{"formula": "stannite copper cadmium tin selenide", "case": "(100) in-plane biaxial strain of -1.2%", "xc": "CHGNet 0.3.0 (machine-learned potential)", "cell volume per atom [Å^3/atom]": 25.3, "experiment": "unstrained Cu2CdSnSe4 (I-42m): volume = 24.26 Å³/atom (diffraction)"}
{"formula": "trigonal ordered AlAs0.5Sb0.5", "sg": "P3m1, no. 156", "xc": "LDA", "electron band mass [m_e]": 0.11}
{"formula": "orthorhombic K2PdS2", "sg": "Cmc21, no. 36", "xc": "BLYP", "electron band mass [m_e]": 0.80}
{"formula": "rhombohedral CsK2InCl6", "sg": "R3, no. 146", "xc": "r2SCAN", "lowest zone-center optical phonon frequency (negative if imaginary) [cm^-1]": 38.79}
{"formula": "In3As2", "sg": "R-3m", "xc": "PET-OMAD-S (machine-learned potential)", "lowest zone-center optical phonon frequency (negative if imaginary) [cm^-1]": 63.91}
{"formula": "triclinic Pd3Ni3CuAu2In3", "sg": "P-1, no. 2", "xc": "SevenNet-0 (machine-learned potential)", "remark": "doubtful: it relaxed to a cell whose proportions differ from the given one's by over 8%", "speed of sound (shear waves, polycrystal) [km s⁻¹]": 1.401, "θD from elastic constants [K]": 189.5}
{"formula": "orthorhombic Cu2HgSiSe2Te2", "sg": "Fmm2, no. 42", "xc": "PBEsol", "θD from elastic constants [K]": 216.1}
{"formula": "cubic VRuP", "sg": "F-43m, no. 216", "xc": "r2SCAN", "cell volume per atom [Å^3/atom]": 14.7}
{"formula": "Ni2CuIn4", "sg": "I4/mmm", "xc": "LDA", "computed bandgap [eV]": 0.00}
{"formula": "monoclinic CuGe2As3", "sg": "Cm, no. 8", "xc": "PBEsol", "computed bandgap [eV]": 0.00}
{"formula": "LiY2AuO2Te2", "sg": "P-4m2", "case": "+2.4% uniaxial strain along [100]", "xc": "PET-OMat-S (machine-learned potential)", "strain energy [meV/atom]": 3.501, "stress along the uniaxial loading direction (positive for tension) [GPa]": 2.274}
{"formula": "LiI", "sg": "P-3m1", "case": "-0.5% uniaxial strain along [1-100]", "xc": "r2SCAN+D3(BJ)", "computed bandgap [eV]": 4.83, "experiment": "unstrained LiI (Fm-3m): optical gap = 5.94 eV (lowest exciton peak)"}